- TaNb3Se8 (space group P2/m): GFN1-xTB (tight binding) (remark: without LO-TO splitting) highest optical phonon frequency at Γ 283 cm⁻¹
- cubic WO3, uniaxial strain ε = -3% along [110]: DFT-PBEsol (remark: doubtful) average electron effective mass 0.23 m_0 [experiment: unstrained WO3 (P21/c): electron mass 0.9 m_e (298 K, approximate value)]
- Zr2PO (space group R-3m, No. 166), P = 7.5 GPa: DFT (LDA) (remark: doubtful: the average over energy may be far from the value at the Fermi level itself, and can even change the other way) electronic density of states near the Fermi level (within about 0.2 eV) 0.510 states/eV per atom
- GaInO3 (space group R3c, No. 161): GW (G₀W₀@PBE) calculated VBM–CBM gap 3.09 eV [experiment: GaInO3 (β-Ga2O3 type, C2/m): band gap 3.3 eV (approximate)]
- ScAlO3 (space group R32, No. 155), under biaxial strain of -2% in the (0001) plane: DFT-PBE V/N 10.1 A^3/atom [experiment: unstrained ScAlO3 (Pnma): volume 9.30 Å³/atom (diffraction)]
- MgCdZn2Te4 (space group Pm): DFT-PBEsol calculated min. direct gap 1.182 eV
- CdTi4P4S (space group I4/mmm, No. 139): DFT-PBE calculated VBM–CBM gap 0.00 eV
- InScGaAlO6 (space group R3, No. 146): DFT-PBEsol V/N 10.6 A^3/atom
- ordered Hf0.5Zr0.5Se2 (space group P-4m2, No. 115): DFT-PBEsol (remark: without LO-TO splitting) highest optical phonon frequency at Γ 231 cm⁻¹
- MgCuO2 (space group P4mm, No. 99): DFT (LDA) (remark: doubtful) electronic density of states near the Fermi level (within about 0.4 eV) 0.230 states/eV per atom
- gamma-Ni: DFT-PBEsol θD from elastic constants 521.4 K [experiment: Debye temperature 450 K (face-centered cubic, calorimetric, low-temperature specific heat)]
- CdZn3S2Te2 (space group P-4m2, No. 115), under biaxial strain of +1.6% in the (001) plane: Stillinger-Weber (force field) E_strain 3.861 meV atom⁻¹, ⟨σ∥⟩ (tension positive) 1.489 GPa